Simulation summary

crystal	space group	case	method	remark	result	experiment
ZrMoS4	P-6m2, hexagonal	under uniaxial strain of -0.75% in the [11-20] direction	GFN1-xTB (tight binding)	-	volume 19.4 Å³ per atom	-
NaCl-type lanthanum antimonide	-	at a pressure of 2 GPa	AM05	-	density of states within about 0.2 eV of the Fermi level 0.166 states/eV per atom; mean Fermi velocity 5.110 10⁵ m/s	-
ordered Sn0.5Si1.5GeC	Pm, monoclinic	-	DFT-LDA	-	volume 15.1 Å³ per atom	-
Ga2AlPAs2	C2	+2.25% biaxial strain in the (001) plane	GFN1-xTB (tight binding)	-	energy relative to the unstrained cell 5.991 meV/atom; mean in-plane stress, positive in tension 1.817 GPa	-
L10 NiFe	-	at a pressure of 20 GPa	DFT (PBE)	-	volume 10.4 Å³ per atom	NiFe (P4/mmm) at ambient pressure: volume 11.49 Å³/atom (diffraction)
Cr2WAlN4	P3m1	-	DFT (PBEsol)	doubtful	formation energy -0.69 eV per atom	-
Au4Ag5In3	P3m1	-	DFT (PBEsol)	-	formation energy -0.11 eV per atom	-
Nb2O5	I4/mmm	-	DFT (PBEsol)	-	volume 18.7 Å³ per atom	Nb2O5 (C2/c): volume 11.91 Å³/atom (diffraction)